Simulation summary

AgBi16Zr15O56 (P1) was studied in r2SCAN meta-GGA (remark: the magnetic order is undecided), where its maximum local magnetic moment equals 0.23 μB and its saturation magnetic polarisation Js equals 0.01 T.
MgNi2 (P63/mmc) was studied in r2SCAN meta-GGA (remark: the magnetic order is undecided), where its maximum local magnetic moment equals 0.52 μB, its saturation magnetic polarisation Js equals 0.22 T, its magnitude of the spin polarization at the Fermi level equals 57 % and its energy advantage of parallel spin alignment over the best alternative arrangement equals 2 meV per magnetic atom.
Ba5Sb2P (C2/c) was studied in r2SCAN+rVV10 (remark: the magnetic order is undecided), where its maximum local magnetic moment equals 0.08 μB, its saturation magnetic polarisation Js equals 0.03 T and its magnitude of the spin polarization at the Fermi level equals 58 %.
CsIr2O6 (Fd-3m) was studied in r2SCAN meta-GGA (remark: the magnetic order is undecided), where its maximum local magnetic moment equals 0.42 μB, its saturation magnetic polarisation Js equals 0.00 T, its magnitude of the spin polarization at the Fermi level equals 0.00 % and its energy advantage of parallel spin alignment over the best alternative arrangement equals -2 meV per magnetic atom.
eta-carbide Mo3Ni3C was studied in r2SCAN meta-GGA (remark: the magnetic order is undecided), where its maximum local magnetic moment equals 0.20 μB, its saturation magnetic polarisation Js equals 0.10 T, its magnitude of the spin polarization at the Fermi level equals 15 % and its energy advantage of parallel spin alignment over the best alternative arrangement equals 1 meV per magnetic atom.
Within r2SCAN meta-GGA, SmMnSb2 (P4/nmm) (remark: 4f moments left out; the magnetic order is undecided) is found to have a maximum local magnetic moment of 4.14 μB, a saturation magnetic polarisation Js of 0.00 T, a magnitude of the spin polarization at the Fermi level of 0.00 % and an energy advantage of parallel spin alignment over the best alternative arrangement of -3 meV per magnetic atom.
Gd3Co (Pnma) was studied in r2SCAN meta-GGA (remark: the magnetic order is undecided), where its maximum local magnetic moment equals 7.27 μB, its saturation magnetic polarisation Js equals 0.00 T and its magnitude of the spin polarization at the Fermi level equals 0.00 %.
Within r2SCAN meta-GGA, SrFeO4 (I41/amd) is found to have a maximum local magnetic moment of 1.24 μB, a saturation magnetic polarisation Js of 0.00 T and an energy advantage of parallel spin alignment over the best alternative arrangement of -16 meV per magnetic atom.
In17RuWMo2O36 (P1) was studied in r2SCAN meta-GGA, where its maximum local magnetic moment equals 1.16 μB and its saturation magnetic polarisation Js equals 0.05 T.
Within r2SCAN meta-GGA, V5WO12 (Cmmm) (remark: the magnetic order is undecided) is found to have a maximum local magnetic moment of 1.25 μB, a saturation magnetic polarisation Js of 0.45 T, a magnitude of the spin polarization at the Fermi level of 100 % and an energy advantage of parallel spin alignment over the best alternative arrangement of 4 meV per magnetic atom.
Within r2SCAN+U, GeV2O4(OH)2 (Pnma) is found to have a maximum local magnetic moment of 1.51 μB, a saturation magnetic polarisation Js of 0.00 T and an energy advantage of parallel spin alignment over the best alternative arrangement of -32.3 meV per magnetic atom.
NbS2 (Ama2) was studied in r2SCAN+rVV10 (remark: the magnetic order is undecided), where its maximum local magnetic moment equals 0.47 μB, its saturation magnetic polarisation Js equals 0.00 T and its energy advantage of parallel spin alignment over the best alternative arrangement equals -2 meV per magnetic atom.
NiCr2Te3 (R-3c) was studied in r2SCAN meta-GGA, where its maximum local magnetic moment equals 3.59 μB, its saturation magnetic polarisation Js equals 0.53 T, its magnitude of the spin polarization at the Fermi level equals 100 % and its energy advantage of parallel spin alignment over the best alternative arrangement equals 45 meV per magnetic atom.
SrLaMgFeO6 (R3) was studied in r2SCAN+rVV10, where its maximum local magnetic moment equals 2.34 μB, its saturation magnetic polarisation Js equals 0.00 T and its energy advantage of parallel spin alignment over the best alternative arrangement equals -15 meV per magnetic atom.
LiCrSiO4 (P4122) was studied in r2SCAN+U, where its maximum local magnetic moment equals 2.39 μB, its saturation magnetic polarisation Js equals 0.00 T and its energy advantage of parallel spin alignment over the best alternative arrangement equals -38 meV per magnetic atom.
Within r2SCAN+rVV10, Cs3Pd4PbSn (Cm) (remark: the magnetic order is undecided) is found to have a maximum local magnetic moment of 0.06 μB, a saturation magnetic polarisation Js of 0.02 T and a magnitude of the spin polarization at the Fermi level of 1 %.
CoNiSb (F-43m) was studied in r2SCAN meta-GGA, where its maximum local magnetic moment equals 2.00 μB, its saturation magnetic polarisation Js equals 0.00 T, its magnitude of the spin polarization at the Fermi level equals 0.00 % and its energy advantage of parallel spin alignment over the best alternative arrangement equals -149 meV per magnetic atom.
Y7Cu16TaO32 (C2) was studied in r2SCAN+U (remark: the magnetic order is undecided), where its maximum local magnetic moment equals 0.64 μB, its saturation magnetic polarisation Js equals 0.00 T and its energy advantage of parallel spin alignment over the best alternative arrangement equals -1 meV per magnetic atom.
Within r2SCAN+U, MnFeRhSb2(PO4)6 (R3) is found to have a maximum local magnetic moment of 4.41 μB, a saturation magnetic polarisation Js of 0.00 T and an energy advantage of parallel spin alignment over the best alternative arrangement of -3 meV per magnetic atom.
Within r2SCAN meta-GGA, LiZn6NbMo16O56 (P1) (remark: the magnetic order is undecided) is found to have a maximum local magnetic moment of 0.86 μB, a saturation magnetic polarisation Js of 0.02 T and an energy advantage of parallel spin alignment over the best alternative arrangement of 0.0 meV per magnetic atom.
Mn2Si3 (P-4c2) was studied in r2SCAN meta-GGA, where its maximum local magnetic moment equals 2.46 μB, its saturation magnetic polarisation Js equals 0.37 T, its magnitude of the spin polarization at the Fermi level equals 100 % and its energy advantage of parallel spin alignment over the best alternative arrangement equals 18 meV per magnetic atom.
Within r2SCAN meta-GGA, Mn2CoSb (P4/nmm) is found to have a maximum local magnetic moment of 3.76 μB, a saturation magnetic polarisation Js of 0.38 T, a magnitude of the spin polarization at the Fermi level of 51 % and an energy advantage of parallel spin alignment over the best alternative arrangement of -69 meV per magnetic atom. Experimentally, Mn2CoSb (F-43m) has a saturation moment per atom of 0.98 μB (polycrystal, 5 K, SQUID).
Mn5GeB2 (I4/mcm) was studied in r2SCAN meta-GGA, where its maximum local magnetic moment equals 2.65 μB, its saturation magnetic polarisation Js equals 1.44 T, its magnitude of the spin polarization at the Fermi level equals 25 % and its energy advantage of parallel spin alignment over the best alternative arrangement equals 39 meV per magnetic atom.
V2W10N13 (Pmm2) was studied in r2SCAN meta-GGA, where its maximum local magnetic moment equals 0.90 μB, its saturation magnetic polarisation Js equals 0.01 T, its magnitude of the spin polarization at the Fermi level equals 3 % and its energy advantage of parallel spin alignment over the best alternative arrangement equals -18 meV per magnetic atom.